First-principles data

With PBE, we obtain for InAlO₃ [P6₃/mmc] ((101̄0) plane strained biaxially by -1%) a mean atomic volume of 11.1 Å3/atom.
With r²SCAN+rVV10, we obtain for AlBCSe [P3m1] a mean atomic volume of 12.5 Å3/atom.
With PET-OMat-S (machine-learned potential), we obtain for HfNb3N4 [C2/c] a mean atomic volume of 11.1 Å3/atom.
Calculations on LaGdCuO4 [I4mm] (+0.75% biaxial strain in the (001) plane) with PBE yield a mean atomic volume of 14.0 Å3/atom.
With r2SCAN, we obtain for V₃B₄ [Immm] ((010) plane strained biaxially by +1%) a mean atomic volume of 8.6 Å3/atom. Experimentally, unstrained V3B4 (Immm) has a volume of 8.62 Å³/atom (295 K, diffraction).
With GFN1-xTB (tight binding), we obtain for Ge₃Si₂ [R3m] ((0001) plane strained biaxially by -1.6%) a mean atomic volume of 22.8 Å3/atom.
Calculations on TiS₂ [P3̄m1] ((0001) plane strained biaxially by +2.4%) with r²SCAN+rVV10 yield a mean atomic volume of 19.9 Å3/atom. Measurements on unstrained TiS2 (P-3m1) find a volume of 19.14 Å³/atom (diffraction).
With r2SCAN, we obtain for CoAl [P2₁3] a mean atomic volume of 11.8 Å3/atom.